crystal & symmetry & system & method & remark & result & experiment \\
\hline
trigonal PdTl$_{2}$F$_{6}$ & #164 & - & HSE & - & volume 17 Å³/atom & - \\
tetragonal copper cadmium germanium selenide & - & tin at the selenium position (Sn$_\text{Se}$), 1 in 16 & HSE & - & substitution energy 2.6 eV & - \\
hexagonal Y$_{2}$NiAs$_{2}$ & #194 & scandium at the yttrium position (Sc$_\text{Y}$), 1 in 12 & HSE & doubtful: it includes the strain energy of another functional's geometry & substitution energy 0.5 eV & - \\
monoclinic lithium trivanadate & #11 & neutral oxygen vacancy (Vac$_\text{O}$) (site 5 of 8), 48-atom cell & HSE & doubtful: the moment doesn't fit the electron count, so bands are partly filled on this k-mesh & calculated widest gap near the Fermi level 1.862 eV; calculated gap between filled and empty levels 0.000 eV; net spin moment of the cell 1 μB; largest spin moment on one atom 0.552 μB & - \\
monoclinic Ta$_{2}$NbMo$_{8}$(001) & #12 & 13.7 Å film & GGA-PBEsol & - & surface energy 3.6 J/m2 & - \\
orthorhombic LaPtGa$_{2}$Al(100) & #44 & 8.5 Å film & HSE & doubtful & density of states within about 0.2 eV of the Fermi level 0.499 states/eV per atom & - \\
monoclinic CaV$_{2}$O$_{5}$ & #11 & - & BLYP & - & largest spin moment on one atom 0.924 μB & - \\
tetragonal Y$_{2}$Sb(100) & #139 & 8.7 Å film & HSE & - & calculated band gap 0.0 eV & - \\
HfTaS3Se & Pm & sheet, 3 layers & HSEsol & - & calculated band gap 0.0 eV & - \\
MgLaYAl & - & (110) thin film, about 8 Å thick & MVS & - & density of states within about 0.2 eV of the Fermi level 0.706 states/eV per atom & - \\
tetragonal Ta$_{2}$NbWC$_{4}$(110) & #99 & 4.4 Å film & PBEsol+DMFT & - & calculated band gap 0.0 eV & - \\
tetragonal Nb$_{2}$TiMoC$_{4}$ & #119 & - & HSE & - & density of states within about 0.4 eV of the Fermi level 0.343 states/eV per atom & - \\
monoclinic Mg$_{3}$Sn$_{2}$ZnO$_{6}$ & #6 & lead at the tin position (Pb$_\text{Sn}$) (site 1 of 2), 1 in 4 & HSE06+D3(BJ) & - & substitution energy 0.2 eV & - \\
Zn4S2SeTe & I-4 & - & DD-r²SCANH & - & calculated widest gap near the Fermi level 2.959 eV; calculated gap between filled and empty levels 2.959 eV & - \\
tetragonal SrPd$_{4}$Si$_{4}$(100) & #87 & 8.3 Å film & HISS & doubtful: it includes the strain energy of another functional's geometry & surface energy 1.4 J/m2 & - \\
SnGeBi4Te8 & Cm & sheet, 1 layer & LDA & - & calculated smallest direct gap 0.485 eV & - \\
monoclinic LaNiAl & #14 & tin at the aluminum position (Sn$_\text{Al}$), 1 in 8 & r²SCAN+SOC & - & density of states within about 0.4 eV of the Fermi level 0.538 states/eV per atom & - \\
In4Al4P3As5 & Cm & Cd substituting for In (site 2 of 4), 1 in 8 & HSE & doubtful: it includes the strain energy of another functional's geometry & substitution energy 1.1 eV & - \\
hexagonal Y$_{5}$Sn$_{3}$ & #193 & lanthanum at the yttrium position (La$_\text{Y}$) (15-fold site), 1 in 20 & GGA-PBEsol & - & substitution energy 0.3 eV & - \\
tetragonal VCr$_{3}$ & #123 & manganese at the vanadium position (Mn$_\text{V}$), 1 in 8 & N12 & - & density of states within about 0.4 eV of the Fermi level 0.716 states/eV per atom & - \\
WC-type vanadium mononitride & - & - & optB86b-vdW & - & density of states within about 0.4 eV of the Fermi level 0.249 states/eV per atom & - \\
orthorhombic BaMgGe & #62 & - & r²SCAN & - & volume 28 Å³/atom & BaMgGe (P4/nmm): volume = 28.42 Å³/atom (diffraction) \\
Bi4As3 & R-3m & - & GAM & - & density of states within about 0.4 eV of the Fermi level 0.533 states/eV per atom & - \\
hexagonal La$_{6}$InPbGe & #174 & - & HSE & - & energy of formation -0.6 eV/atom & - \\